{"compound": "trigonal GaAlNAs", "space_group": "P3m1, #156", "system": "(11-20) surface, 9.0 Å thick layer", "method": "DFT (PBE)", "surface energy γ [J m⁻²]": 0.0}
{"compound": "Hf2NbTi5Si8", "space_group": "Pmm2", "method": "DFT (PBEsol)", "electronic DOS in a window of about ±0.4 eV centered on the Fermi energy [states/eV per atom]": 0.576}
{"compound": "yttrium phosphate", "system": "(100) thin film, ca. 10 Å thick, outermost oxygen exchanged for sulfur", "method": "DFT (PBEsol)", "computed Eg (direct) [eV]": 2.799}
{"compound": "orthorhombic LaSO", "space_group": "Cmce, #64", "lab value": "volume = 19.43 Å³/atom (diffraction)", "method": "MACE-MPA-0+D3(BJ) (machine-learned potential)", "atomic volume [Å³ per atom]": 19}